Computed values

trigonal LiRuF6 in P312, +3% biaxial strain in (11-20), no Poisson relaxation by CHGNet 0.3.0 (machine-learned potential) → strain energy per atom 3.465 meV/atom, mean in-plane stress σ_∥ (positive = tensile) 1.319 GPa
CdHfN2 in R-3m by SevenNet-l3i5 (machine-learned potential) → bulk modulus B 179 GPa
monoclinic Fr2Ag3Cl5 in C2/m by r2SCAN (remark: without LO-TO splitting) → highest Γ-point phonon frequency 211 cm⁻¹
CrFeB2 in Amm2 by PBEsol → net magnetization 0.51 μB per atom
rhombohedral Ta2CoAl3 in R-3m, +1% strain along [11-20], no Poisson relaxation by r²SCAN+rVV10 → electronic DOS in a window of about ±0.2 eV centered on the Fermi energy 0.749 states/eV per atom, strain energy per atom 1.533 meV/atom, longitudinal stress in uniaxial tension (+) or compression (−) 3.321 GPa
tetragonal LaRh2GeP in I4mm by BEEF-vdW → formation energy per atom -0.98 eV per atom
hexagonal MgCN2 in P63/mmc, shear strain of +2.25% between the [1-100] and [11-20] directions by PBEsol → frequency of the lowest Γ-point optical mode (negative values denote imaginary frequencies) 30.00 cm⁻¹, directionally averaged lattice thermal conductivity κ_L at room temperature 18.53 W m⁻¹ K⁻¹, phonon thermal conductivity κ_ph in the plane normal to c at room temperature 19.25 W m⁻¹ K⁻¹, average κ_L at room temperature (isotopically pure) 18.99 W m⁻¹ K⁻¹
tetragonal Hf5Au in P4/mmm by vdW-DF3-opt1 → formation energy per atom -0.19 eV per atom
cubic Cs3TeO4F in P-43m, biaxial ε_∥ = +3%, (111) plane by r2SCAN → total (electronic + ionic) dielectric constant 8.0
monoclinic ordered Sr0.5Ca0.5S2 in P2/c by SevenNet-0 (machine-learned potential) → formation energy per atom -1.32 eV per atom
tetragonal Ir5Ni in P4/mmm by PBEsol → frequency of the lowest Γ-point optical mode (negative values denote imaginary frequencies) 81.77 cm⁻¹
monoclinic PtAs2 in C2/c by PET-OMAD-S (machine-learned potential) → bulk modulus B 97 GPa [measured: PtAs2 (cubic pyrite, Pa-3): bulk modulus 224 GPa (powder, synchrotron X-ray diffraction in diamond anvil cell)]
orthorhombic TiSiO4 in Cmmm by PBE0 → theoretical bandgap 3.43 eV
Au4Sn2Se3STe2 in P1 by r2SCAN (remark: without LO-TO splitting) → highest Γ-point phonon frequency 348 cm⁻¹
In5N2PAs2 in R3m by TASK → theoretical bandgap 0.00 eV
tetragonal Ba5In in P4/mmm by r²SCAN+SOC → electronic DOS in a window of about ±0.2 eV centered on the Fermi energy 1.429 states/eV per atom
hexagonal NaCuS in P63/mmc by HSE03 → theoretical bandgap 1.27 eV
trigonal ordered Mg0.5Cd0.5S0.5Te0.5 in P3m1, +0.5% uniaxial strain parallel to [0001] by HSE06 → frequency of the lowest Γ-point optical mode (negative values denote imaginary frequencies) 43.25 cm⁻¹
orthorhombic ordered In0.6Al0.4P0.8Sb0.2 in Imm2 by PET-OMAD-S (machine-learned potential) → frequency of the lowest Γ-point optical mode (negative values denote imaginary frequencies) 44.25 cm⁻¹, directionally averaged lattice thermal conductivity κ_L at room temperature 14.67 W m⁻¹ K⁻¹, average κ_L at room temperature (isotopically pure) 14.72 W m⁻¹ K⁻¹
tetragonal KCl2F in P4/mmm by PET-MAD-S 1.6+D3(BJ) (machine-learned potential) → frequency of the lowest Γ-point optical mode (negative values denote imaginary frequencies) 72.08 cm⁻¹
famatinite-type Cu3AsSe4 by r2SCAN → average volume per atom 21.4 Å³/atom
monoclinic PBiO5 in C2/c by TM → orientationally averaged effective hole mass (harmonic average) 2.163 m₀
Zr3S3SeTe2 in Cm by r²SCAN+D3(BJ) → frequency of the lowest Γ-point optical mode (negative values denote imaginary frequencies) 45.24 cm⁻¹
tetragonal HfNb2N in P4/nmm, +3% biaxial strain in (001), no Poisson relaxation by PBEsol → frequency of the lowest Γ-point optical mode (negative values denote imaginary frequencies) 70.48 cm⁻¹